Q: What does DFT-PBEsol give for SrCu2GeSb2 [P-3m1] (-1% biaxial strain in the (0001) plane)?
A: The density of states within about 0.2 eV of the Fermi level is 0.127 states/eV per atom, the energy relative to the unstrained cell is 1.659 meV/atom and the mean in-plane stress, positive in tension is -1.256 GPa.

Task: estimate the MACE-MPA-0 (machine-learned potential) result for Hf2TiNi4Ge4 [Immm, no. 71].
Answer: shear modulus (Hill average) 81.00 GPa, Young's modulus (Hill average) 208.0 GPa, Poisson's ratio (Hill average) 0.284, longitudinal speed of sound in a polycrystal 5.295 km/s, transverse speed of sound in a polycrystal 2.910 km/s and elastic Debye temperature 394.4 K

Q: What does SevenNet-0 (machine-learned potential) give for La3ScPt4 [P4/mmm, no. 123]?
A: The shear modulus (Hill average) is 15.06 GPa, the Young's modulus (Hill average) is 42.98 GPa, the elastic constant C11 is 120.3 GPa, the elastic constant C12 is 82.12 GPa, the elastic constant C13 is 86.69 GPa and the elastic constant C33 is 128.0 GPa.

Q: What does DFT-PBEsol give for CsKGe2As2 [P3m1, no. 156] (remark: without LO-TO splitting)?
A: The highest zone-center phonon frequency is 250 cm-1.

Q: What does DFT-PBEsol give for CaMg2MnSe4 [Fmmm, no. 69] (remark: doubtful: it relaxed to a cell whose proportions differ from the given one's by over 8%)?
A: The volume is 21.3 Å³/atom.

Q: What does rVV10 give for C6H18B3Cl6N3Ge3 [R3c] (remark: without LO-TO splitting)?
A: The highest zone-center phonon frequency is 3444 cm-1.

Task: estimate the v2-sregTM result for CrWF6 [R-3] (remark: doubtful: a missing or small moment may come from starting with too little spin, or none).
Answer: net magnetic moment 0.37 μB/atom

Task: estimate the DFT (r2SCAN) result for Y2Au3Si [Pmm2, no. 25].
Answer: lattice constant a 3.588 Å, lattice constant b 4.382 Å, lattice constant c 7.993 Å, density 10.53 g/cm³, mean distance to the nearest neighbour 2.717 Å and shortest distance from Au to its first shell of neighbours 2.473 Å

Task: estimate the hybrid DFT (HSE06) result for Al2Te3 (aluminum telluride) [I41md, no. 109] (under uniaxial strain of +2.4% in the [110] direction).
Answer: volume 36.0 Å³/atom

Task: estimate the r²SCAN+D3(BJ) result for CH4As2Te [P21/c, no. 14].
Answer: mean electronic relative permittivity 4.237 and long-wavelength refractive index (mean over directions) 2.058

Q: What does B1WC give for Rb3CoH6 [Fm-3m, no. 225] (+1.2% (111) biaxial strain)?
A: The calculated smallest direct gap is 3.853 eV and the median energy of the optical transitions is 8.777 eV.

Q: What does DFT (r2SCAN) give for Sr6AgIn [I4/mmm, no. 139] (under uniaxial strain of -1.5% in the [110] direction)?
A: The density of states within about 0.2 eV of the Fermi level is 0.967 states/eV per atom, the energy relative to the unstrained cell is 0.794 meV/atom and the uniaxial stress, positive in tension is -0.352 GPa.

Q: What does DFT-PBEsol give for HfV4Mo [Cmmm, no. 65]?
A: The elastic Debye temperature is 359.3 K.

Task: estimate the HSE12s result for Hf3Pd2Al3 [P-62m] (-3% uniaxial strain along [1-100]).
Answer: volume 18.2 Å³/atom

Q: What does vdW-DF give for TiNiSi4 [F222, no. 22]?
A: The density of states within about 0.2 eV of the Fermi level is 0.590 states/eV per atom.

Q: What does HSE06+D3 give for Ga2Si4O11 [P-1, no. 2] (lattice fixed to that of Al2Si4O11)?
A: The mean electron effective mass is 0.51 m_e.

Q: What does WC give for Sc2Ru6B [Fm-3m, no. 225]?
A: The density of states within about 0.2 eV of the Fermi level is 1.377 states/eV per atom.

Q: What does PET-OMat-S (machine-learned potential) give for BeZnHg4S2Se4 [Cm]?
A: The bulk modulus is 51 GPa.

Task: estimate the r²SCAN+D3(BJ) result for NbSn3SSe7 [P3m1].
Answer: density of states within about 0.4 eV of the Fermi level 0.207 states/eV per atom, shear modulus (Hill average) 22.41 GPa, Young's modulus (Hill average) 55.51 GPa, elastic constant C11 122.3 GPa, elastic constant C12 31.76 GPa and elastic constant C13 11.68 GPa

Task: estimate the LDA (VWN) result for Ru2Nb2C3 [C2/m] (on the lattice of Cr2Nb2C3).
Answer: density of states within about 0.2 eV of the Fermi level 0.498 states/eV per atom

Q: What does DFT (r2SCAN) give for Ba3NiO4 [R-3c, no. 167] (+2% uniaxial deformation along [0001], cell otherwise fixed)?
A: The mean distance to the nearest neighbour is 2.284 Å, the shortest distance from Ba to its first shell of neighbours is 2.747 Å and the longest distance from Ba to its first shell of neighbours is 2.925 Å.

Q: What does DFT (r2SCAN) give for TiIrSi [Pnma, no. 62] (at 5 GPa)?
A: The lattice constant a is 6.208 Å, the lattice constant b is 3.828 Å, the lattice constant c is 7.170 Å, the density is 10.46 g/cm³, the mean distance to the nearest neighbour is 2.464 Å and the shortest distance from Si to its first shell of neighbours is 2.363 Å.

Q: What does PET-OMat-S+D3(BJ) (machine-learned potential) give for chalcopyrite silver aluminum sulfide [I-42d, no. 122] (+1% (100) biaxial strain)?
A: The volume is 20.9 Å³/atom.
As measured, unstrained AgAlS2 (I-42d) has a volume of 20.80 Å³/atom (diffraction).

Task: estimate the rVV10 result for RuNi3Al4 [P4/mmm, no. 123].
Answer: volume 12.6 Å³/atom